Calculations on silver orthophosphate (Ag<sub>3</sub>PO<sub>4</sub>) [No. 121] with SCAN+rVV10 yield a calculated smallest direct gap of 0.959 eV.

With AM05, we obtain for LaInSeS [No. 6] a calculated smallest direct gap of 0.880 eV.

With DFT-LDA, we obtain for monocalcium aluminate (CaAl<sub>2</sub>O<sub>4</sub>) [No. 11] (+1.6% biaxial strain in the (001) plane, other dimensions held) a calculated smallest direct gap of 4.986 eV.

Calculations on tantala (Ta<sub>2</sub>O<sub>5</sub>) [No. 65] (at 3 GPa) with HSE06 hybrid DFT yield a calculated smallest direct gap of 4.324 eV. Experiment gives Ta2O5 (Amm2) at ambient pressure a band gap of 4.0 eV (powder, diffuse reflectance).

Calculations on GaBNAs [P-6m2] (-1% biaxial strain in the (0001) plane) with MS0 yield a calculated smallest direct gap of 0.539 eV.

With PBEsol0, we obtain for the strontium gold arsenide Sr<sub>2</sub>AuAs [No. 160] a calculated smallest direct gap of 1.497 eV.

With HSE03, we obtain for CsK5Bi2 [P3m1] a calculated smallest direct gap of 0.369 eV.

With DD-RSH-CAM, we obtain for intermetallic LiHfPtIn [No. 216] (on the lattice of LiHfPtAl) a calculated smallest direct gap of 2.333 eV.